DFT results

In experiments on HfSiO4 (hafnon (zircon structure), I41/amd), the formation enthalpy is -2050.6 kJ/mol, or -3.5422 eV/atom (298 K, drop solution calorimetry). We ran SevenNet-l3i5 (machine-learned potential) on HfSiO4 [P21/c] and found that its enthalpy of formation is -2.95 eV per atom.
When hafnium cobalt silicide (HfCoSi) [#216] is calculated with PBEsol, the enthalpy of formation is -0.63 eV per atom.
We ran MACE-MPA-0 (machine-learned potential) on intermetallic MnRuPtPd [#47] (remark: not the ground state) and found that its enthalpy of formation is -0.09 eV per atom.
We ran LDA on intermetallic Ta$_{4}$PtAl$_{11}$ [#21] and found that its enthalpy of formation is -0.38 eV per atom.
When ordered Hg$_{0.8}$Zn$_{0.2}$Se [#119] is calculated with PBE, the enthalpy of formation is -0.29 eV per atom.
When GeSSe [#156] is calculated with LDA, the enthalpy of formation is -0.24 eV per atom.
We ran PBE on thulium nickel germanide (Tm$_{3}$Ni$_{4}$Ge$_{4}$) [#71] and found that its enthalpy of formation is -0.71 eV per atom.
When Zn$_{5}$BeS$_{5}$Te [#156] is calculated with PBE, the enthalpy of formation is -0.73 eV per atom.
We ran PBE on ordered Ga$_{0.5}$Al$_{0.5}$Sb$_{0.25}$As$_{0.75}$ [#160] and found that its enthalpy of formation is -0.35 eV per atom.
When a sheet of Bi2Te2S is calculated with PBE, the enthalpy of formation is -0.28 eV per atom.
When ZrTa4C5 [C2/m] is calculated with PET-OMat-S (machine-learned potential), the enthalpy of formation is -0.72 eV per atom.
We ran PBE on ordered MgS$_{0.5}$Se$_{0.5}$ [#115] and found that its enthalpy of formation is -1.35 eV per atom.
When ordered Ga$_{0.5}$Al$_{0.5}$N [#8] (Cm ordered phase, 50% dissimilar pairs) is calculated with PBE, the enthalpy of formation is -0.93 eV per atom.
When ordered ScIn$_{0.5}$Al$_{0.5}$O$_{3}$ [#146] is calculated with SCAN (remark: doubtful: it includes the strain energy of another functional's geometry), the enthalpy of formation is -3.22 eV per atom.
When Sn2Ge3Si3 [Cm] is calculated with optB88-vdW (remark: doubtful: it includes the strain energy of another functional's geometry), the enthalpy of formation is 0.12 eV per atom.
When GaAlSe3 [C2/m] is calculated with PET-MAD-S 1.6 (machine-learned potential), the enthalpy of formation is -0.78 eV per atom.
When CeGa2 (P6/mmm) is measured, the formation enthalpy is -213.3 kJ/mol (high-temperature direct synthesis calorimetry). We ran PBEsol on intermetallic CeGa$_{2}$ [#191] and found that its enthalpy of formation is -0.58 eV per atom.
We ran PBEsol on ordered Sn$_{0.3}$Si$_{0.7}$ [#160] and found that its enthalpy of formation is 0.14 eV per atom.
We ran optB86b-vdW on ordered Hf$_{0.5}$Zr$_{0.5}$TaSi$_{2}$ [#47] (remark: doubtful: it includes the strain energy of another functional's geometry) and found that its enthalpy of formation is -0.35 eV per atom.
We ran PBE on Cr4ZnGeC2 [P-6m2] (remark: doubtful: it includes the strain energy of another functional's geometry) and found that its enthalpy of formation is -0.07 eV per atom.
In experiments on Li3In2 (R-3m), the formation enthalpy is -130.5 kJ/mol (298 K, solution calorimetry in liquid tin). We ran LDA on intermetallic Li$_{3}$In$_{2}$ [#166] (remark: doubtful: it includes the strain energy of another functional's geometry) and found that its enthalpy of formation is -0.36 eV per atom.
In experiments on Ni2Si (Pnma), the formation enthalpy is -141 kJ/mol (thermochemical value of Oelsen and Samson-Himmelstjerna). We ran PBEsol on nickel silicide (Ni$_{2}$Si) [#139] and found that its enthalpy of formation is -0.44 eV per atom.
In the lab, RuSi (phase not stated) shows a formation enthalpy of -67 kJ/mol (298 K). When FeSi-type RuSi [P213] is calculated with LDA, the enthalpy of formation is -0.70 eV per atom.
We ran PBE on ordered HgS$_{0.2}$Te$_{0.8}$ [#160] and found that its enthalpy of formation is -0.13 eV per atom.
We ran vdW-DF-cx on HfGeO$_{4}$ [#65] (remark: doubtful: it includes the strain energy of another functional's geometry) and found that its enthalpy of formation is -2.63 eV per atom.
When intermetallic PdAu$_{4}$Cu$_{3}$Sn$_{4}$ [#12] is calculated with PBE, the enthalpy of formation is -0.16 eV per atom.
In experiments on Bi2O2Se (I4/mmm), the formation enthalpy is -437.7 kJ/mol (298 K, temperature dependence of measured decomposition pressure). When Bi$_{2}$O$_{2}$Se [#139] is calculated with r2SCAN (remark: doubtful: it includes the strain energy of another functional's geometry), the enthalpy of formation is -1.03 eV per atom.
We ran PBEsol+D3(BJ) on ordered In$_{0.5}$GaAl$_{0.5}$Se$_{3}$ [#8] (remark: doubtful: it includes the strain energy of another functional's geometry) and found that its enthalpy of formation is -0.46 eV per atom.
When palladium aluminum lead bromide (Pd$_{3}$AlPb$_{2}$Br$_{2}$) [#44] is calculated with r²SCAN+rVV10 (remark: doubtful: it includes the strain energy of another functional's geometry), the enthalpy of formation is -0.39 eV per atom.
We ran PBEsol on Al3GaO6 [R32] and found that its enthalpy of formation is -2.84 eV per atom.
When PbZn2SeTe2 [Cm] is calculated with PBEsol, the enthalpy of formation is -0.33 eV per atom.
We ran MACE-MPA-0 (machine-learned potential) on intermetallic CoPd$_{2}$Fe [#8] and found that its enthalpy of formation is 0.00 eV per atom.